DFT results

trigonal IrSrNaH6 in P3m1 / r2SCAN meta-GGA / atomic volume: 11.3 Å^3/atom
trigonal Zn2AgAu2La in P-3m1 / PBEsol+D3 / atomic volume: 18.9 Å^3/atom
In5N2AsSb2 in R3m / r2SCAN meta-GGA / atomic volume: 25.1 Å^3/atom
Fe3GaPb2 in P6/mmm / DFT (PBEsol) / atomic volume: 17.5 Å^3/atom
Ti3GaC in Pm-3m / r2SCAN meta-GGA / atomic volume: 14.3 Å^3/atom
tetragonal AlSr2O3H in I4mm / SevenNet-0 (machine-learned potential) / atomic volume: 13.4 Å^3/atom
orthorhombic CdPt2CaSr in Imm2 / HSE06 hybrid DFT / atomic volume: 23.9 Å^3/atom
A15 AuNb3, (110) plane strained biaxially by +1% / HISS / atomic volume: 17.8 Å^3/atom; vs experiment: unstrained AuNb3 (Pm-3n): volume = 17.56 Å³/atom (diffraction)
orthorhombic Ga2InSb3 in Imm2 / PET-OMAD-S (machine-learned potential) / atomic volume: 30.4 Å^3/atom
orthorhombic AlGa2AuIr2Ti3 in Amm2 / r2SCAN meta-GGA / atomic volume: 15.4 Å^3/atom
L12 TaRh3 in Pm-3m, -1.2% uniaxial strain along [001] / r2SCAN+rVV10 / atomic volume: 14.3 Å^3/atom; vs experiment: unstrained TaRh3 (Pm-3m): volume = 14.38 Å³/atom (diffraction)
YTiCu in P4/nmm / MACE-MPA-0 (machine-learned potential) / atomic volume: 20.9 Å^3/atom
monoclinic CdAg2SiSe3Te in Cm / SevenNet-l3i5 (machine-learned potential) / atomic volume: 28.0 Å^3/atom
tetragonal ZnTiZr4 in P4/mmm / DFT (PBEsol) / atomic volume: 19.9 Å^3/atom
trigonal CdCl2 in P-3m1 / DFT-LDA / atomic volume: 22.9 Å^3/atom; vs experiment: CdCl2 (R-3m): volume = 24.94 Å³/atom (diffraction)
VTe4 in P4/mcc / optPBE-vdW / atomic volume: 29.3 Å^3/atom
orthorhombic Mn3HgSTe3 in Amm2 / vdW-DF2 (remark: not the ground state) / atomic volume: 33.0 Å^3/atom
orthorhombic Sn3Fe6Ti2Hf in Immm / DFT (PBEsol) / atomic volume: 13.6 Å^3/atom
LiBaAlSb2 in I-4m2 / DFT (PBEsol) / atomic volume: 27.1 Å^3/atom
monoclinic Li3Fr2Cl5 in C2/m / r2SCAN meta-GGA / atomic volume: 27.8 Å^3/atom
tetragonal AgPdZr4 in I422 / DFT (PBEsol) / atomic volume: 20.0 Å^3/atom
orthorhombic Pd3Co2MnTi3Zr3 in Cmm2 / SevenNet-l3i5 (machine-learned potential) / atomic volume: 16.2 Å^3/atom
rhombohedral GaAl3Cu2O8 in R-3m / r2SCAN meta-GGA (remark: doubtful: the cell's symmetry or starting geometry may have kept it from a lower structure) / atomic volume: 9.6 Å^3/atom
monoclinic Sn3HfS8 in P2 / MS-B86bl / atomic volume: 22.7 Å^3/atom
CsLiCdO2 in P3m1 / DFT (PBEsol) / atomic volume: 16.5 Å^3/atom
rhombohedral CrLiSe2 in R3m / HSE06 hybrid DFT / atomic volume: 20.1 Å^3/atom
monoclinic Ga2Cu2SeS3 in C2 / HSE06 hybrid DFT / atomic volume: 19.7 Å^3/atom
orthorhombic AlInSbBi in Pmm2, (010) plane strained biaxially by -1.6% / DFT (PBEsol) / atomic volume: 32.6 Å^3/atom
tetragonal InBaSr2 in P4mm / HSE06 hybrid DFT / atomic volume: 47.8 Å^3/atom
rhombohedral AlInPAs in R3m, (0001) plane strained biaxially by +1% / DFT (PBEsol) / atomic volume: 24.4 Å^3/atom
orthorhombic AlAgTa in Imma / EAM (force field) / atomic volume: 17.4 Å^3/atom
orthorhombic TaNb2TiC4 in Pmm2 / optB88-vdW / atomic volume: 11.1 Å^3/atom